{"compound": "orthorhombic TaPd2", "space_group": "Immm", "system": "-2.25% biaxial strain in the (100) plane", "method": "DFT-HSE06", "density of states within about 0.2 eV of the Fermi level [states/eV per atom]": 0.439, "mean Fermi velocity [10⁵ m/s]": 5.162, "energy relative to the unstrained cell [meV/atom]": 8.447, "mean in-plane stress, positive in tension [GPa]": -2.643}
{"compound": "cubic Ag3Al", "space_group": "Pm-3m", "method": "DFT-r2SCAN", "phonon-limited resistivity at 300 K [μΩ cm]": 6.3, "measured": "Ag3Al (P4332): resistivity 36.4 μΩ cm (298 K, printed as conductivity)"}
{"compound": "rhombohedral BaLuTe2", "space_group": "R-3m", "method": "MACE-MPA-0 (machine-learned potential)", "remark": "without LO-TO splitting", "top optical phonon [cm-1]": 117}
{"compound": "monoclinic ZrSnTi2Te8", "space_group": "C2/m", "method": "vdW-DF3-opt1", "volume [Å³/atom]": 28.9}
{"compound": "cubic CaZn2La", "space_group": "Fm-3m", "method": "DFT-r2SCAN", "volume [Å³/atom]": 25.4}
{"compound": "monoclinic Cs2RbInI4", "space_group": "P2/m", "method": "DFT-r2SCAN", "remark": "doubtful", "mean electron mass [m_e]": 0.58}
{"compound": "InGaBSb3", "space_group": "Imm2", "method": "LAK", "density of states within about 0.2 eV of the Fermi level [states/eV per atom]": 0.024}
{"compound": "monoclinic W2SnS3Se3", "space_group": "Cm", "method": "evGW@r2SCAN", "theoretical smallest direct gap [eV]": 0.862}
{"compound": "hexagonal Sr2PdGa3", "space_group": "P-6m2", "method": "DFT-HSE06", "remark": "doubtful: it includes the strain energy of another functional's geometry", "energy of formation [eV/atom]": -0.61}
{"compound": "Sr4TeSe3", "space_group": "R-3m", "method": "DFT-PBEsol", "remark": "without LO-TO splitting", "top optical phonon [cm-1]": 184}
{"compound": "tetragonal Sr2CaBN3", "space_group": "P4/mmm", "method": "SevenNet-l3i5 (machine-learned potential)", "elastic constant C11 [GPa]": 114.4, "elastic constant C12 [GPa]": 37.22, "elastic constant C13 [GPa]": 35.91, "elastic constant C33 [GPa]": 64.13, "elastic constant C44 [GPa]": -4.71}
{"compound": "monoclinic Cu2Ag2In", "space_group": "Cm", "method": "DFT (LDA)", "density of states within about 0.4 eV of the Fermi level [states/eV per atom]": 0.281}
{"compound": "MnP-type PdSi", "space_group": "Pnma", "system": "-3% biaxial strain in the (001) plane", "method": "TM", "volume [Å³/atom]": 14.1, "measured": "unstrained PdSi (Pnma): volume 14.51 Å³/atom (diffraction)"}
{"compound": "monoclinic Mg2Zn2SnWO8", "space_group": "C2/m", "method": "DFT-PBEsol", "energy of formation [eV/atom]": -1.93}
{"compound": "hexagonal CuZnAs", "space_group": "P6_3mc", "system": "+2.4% biaxial strain in the (11-20) plane", "method": "DFT-HSE06", "lowest optical phonon at the zone centre (negative if imaginary) [cm⁻¹]": 40.45}
{"compound": "Ga2In2AlN5", "space_group": "R-3m", "method": "DFT-r2SCAN", "volume [Å³/atom]": 10.4}
{"compound": "tetragonal ordered Mg0.5Zn0.5O", "space_group": "P-4m2", "system": "+2% biaxial strain in the (001) plane", "method": "DFT-r2SCAN", "strain normal to the (001) plane [%]": -3.272}
{"compound": "tetragonal MoNiGa", "space_group": "I4mm", "system": "on the lattice of TaNiGa", "method": "MACE-MPA-0 (machine-learned potential)", "remark": "without LO-TO splitting", "top optical phonon [cm-1]": 164}
{"compound": "trigonal RbLaSe2", "space_group": "P-3m1", "method": "PET-OMAD-S (machine-learned potential)", "bulk modulus [GPa]": 30}
{"compound": "MgTi2Pt3", "space_group": "P4/mmm", "method": "DFT-PBEsol", "remark": "without LO-TO splitting", "top optical phonon [cm-1]": 299}
{"compound": "rhombohedral Ca3La2", "space_group": "R-3m", "system": "at 8 GPa", "method": "DFT-r2SCAN", "lattice constant a [Å]": 3.526, "lattice constant c [Å]": 43.55, "density [g/cm³]": 4.229, "mean distance to the nearest neighbour [Å]": 3.472, "shortest distance from Ca to its first shell of neighbours [Å]": 3.526, "longest distance from Ca to its first shell of neighbours [Å]": 3.585}
{"compound": "cubic BaF2", "system": "-3% biaxial strain in the (001) plane, other dimensions held", "method": "DFT-PBEsol", "energy relative to the unstrained cell [meV/atom]": 18.43, "mean in-plane stress, positive in tension [GPa]": -4.883}
{"compound": "tetragonal CuPO4", "space_group": "I-4", "method": "DFT-PBEsol", "lowest optical phonon at the zone centre (negative if imaginary) [cm⁻¹]": 180.8, "mean lattice thermal conductivity at 300 K [W/(m K)]": 10.00, "lattice thermal conductivity across the c axis at 300 K [W/(m K)]": 12.99, "lattice thermal conductivity along the c axis at 300 K [W/(m K)]": 4.030, "mean lattice thermal conductivity at 300 K with a single isotope of each element [W/(m K)]": 10.04}
{"compound": "tetragonal Sn2CuIn", "space_group": "P4/mmm", "method": "DFT (LDA)", "density of states within about 0.2 eV of the Fermi level [states/eV per atom]": 0.424}